Calculated properties

| Compound | Space group | System | measured | Theory | Remark | Result |
|---|---|---|---|---|---|---|
| Ni2B | I4/mcm | at 4.5 GPa | - | PBEsol | without LO-TO splitting | highest zone-center phonon 515 cm-1 |
| BSi2As | I-42d | - | - | revM11 | - | theoretical band gap 4.56 eV |
| Na4AgF4Br | Cm | - | - | r²SCAN | - | formation energy -2.29 eV/atom |
| Cu2ZrP2 | P-3m1 | +4.5% uniaxial strain along [0001] | - | LDA | - | volume 15.0 Å³/atom |
| lutetium tantalate | C2/c | on the lattice of LaTaO4 | - | HSE06 | - | theoretical band gap 5.72 eV |
| MgZr3N | Pmmm | -3.6% biaxial strain in the (100) plane | - | PBEsol | without LO-TO splitting | highest zone-center phonon 683 cm-1 |
| ordered Cd0.5Zn0.5S0.25Te0.75 | Pm | on the lattice of Hg2Zn2STe3 | - | r²SCAN | - | mean distance to the nearest neighbour 2.592 Å; mean distance from the Cd site to its 4 nearest neighbours 2.752 Å |
| SiSSe | I212121 | - | - | PBEsol | - | elastic Debye temperature 264.4 K |
| wolframite-type gallium niobate | - | - | - | r2SCAN+rVV10 | doubtful | hole mass (harmonic mean over directions) 2.099 m_e |
| Pt2Al3 | R-3m | - | Pt2Al3 (P-3m1): formation enthalpy = -475 kJ/mol (quoted from the de Boer and Pretorius compilations) | optB88-vdW | doubtful: it includes the strain energy of another functional's geometry | formation energy -0.65 eV/atom |
| TiCuB | Cmcm | - | - | MACE-MPA-0 (machine-learned potential) | - | lowest optical phonon at the zone centre (negative if imaginary) 137.8 cm⁻¹ |
| PdPtSi | F-43m | - | - | r²SCAN | - | density 11.87 g/cm³; mean distance to the nearest neighbour 2.465 Å; lattice constant a 5.693 Å; mean distance from the Pd site to its 4 nearest neighbours 2.465 Å |
| PdPtAgGa | I4/mmm | +2% biaxial strain in the (001) plane | - | MACE-MPA-0 (machine-learned potential) | - | lowest optical phonon at the zone centre (negative if imaginary) 66.02 cm⁻¹ |
| TiNb2Si2C5 | R3m | on the lattice of HfNb2Si2C5 | - | r²SCAN | without LO-TO splitting | highest zone-center phonon 725 cm-1 |
| niobium diarsenide | C2/m | +1.5% biaxial strain in the (001) plane | unstrained NbAs2 (C2/m): volume = 18.01 Å³/atom (295 K, diffraction) | r2SCANh+SOC | - | volume 18.4 Å³/atom |
| ordered RbSi0.5Ge0.5H3 | Pm | - | - | r2SCAN+SOC | - | formation energy -0.19 eV/atom |
| YScIn2N4 | P4mm | - | - | PBEsol | - | bulk modulus 178 GPa |
| SrCdO2 | Pnma | on the lattice of SrZnO2 | - | r2SCAN+D3(BJ)-ATM | - | lowest optical phonon at the zone centre (negative if imaginary) 66.52 cm⁻¹; mean electronic relative permittivity 4.441; long-wavelength refractive index (mean over directions) 2.107 |
| Rb2NaP | P63/mmc | +1.5% biaxial strain in the (0001) plane, other dimensions held | - | PET-OMAD-S (machine-learned potential) | - | lowest optical phonon at the zone centre (negative if imaginary) 52.63 cm⁻¹ |
| Hf3Mo2Pd | P4/mmm | on the lattice of Nb3Mo2Pd | - | HSE06 | - | theoretical band gap 0.00 eV |
| Ba2SrZnS4 | Cmmm | - | - | PET-OMat-S (machine-learned potential) | - | lowest optical phonon at the zone centre (negative if imaginary) -133.0 cm⁻¹ |
| Ca2Rh3In | R-3m | - | - | MS-B86bl | - | formation energy -0.41 eV/atom |
| In3NAs2 | P3m1 | +1.5% uniaxial strain along [0001] | - | PBEsol | - | mean transverse strain -0.442 % |
| Cs2KAlH6 | Fm-3m | - | - | PBEsol | - | static dielectric constant 8.4 |
| Sc2Se3 | C2/c | - | - | r²SCAN | - | bulk modulus 55 GPa |
| Sn3TeSe5 | R3 | +1.5% biaxial strain in the (0001) plane | - | rVV10 | - | energy relative to the unstrained cell 2.359 meV/atom; mean in-plane stress, positive in tension 0.960 GPa |
| KNCO | R3m | - | - | PBEsol | - | static dielectric constant 4.1 |
| TiSeTe | P-3m1 | on the lattice of HfSeTe | - | rVV10 | without LO-TO splitting | highest zone-center phonon 237 cm-1 |
| Mn3Sn | Fm-3m | - | Mn3Sn (P63/mmc): ordered moment = 2.54 μB (single crystal, for Mn, single-crystal neutron diffraction at 300 K) | PBEsol | not the ground state | density of states within about 0.2 eV of the Fermi level 1.271 states/eV per atom; mean Fermi velocity 1.515 10⁵ m/s; spin polarisation near the Fermi level 21.55 %; largest spin moment on one atom 2.586 μB |
| ordered Au2Sn0.5Si0.5S3 | Cm | - | - | GW (G0W0@r2SCAN) | - | theoretical band gap 2.22 eV |
| CsInS2 | R-3m | - | - | RPA@r2SCAN | - | formation energy -1.16 eV/atom |
| ordered AlP0.6As0.4 | R3m | - | - | PBEsol | - | elastic constant C13 43.10 GPa; elastic constant C33 155.8 GPa; elastic constant C44 37.97 GPa; Poisson's ratio (Hill average) 0.273; Vickers hardness (empirical estimate) 6.520 GPa; longitudinal speed of sound in a polycrystal 6.866 km/s |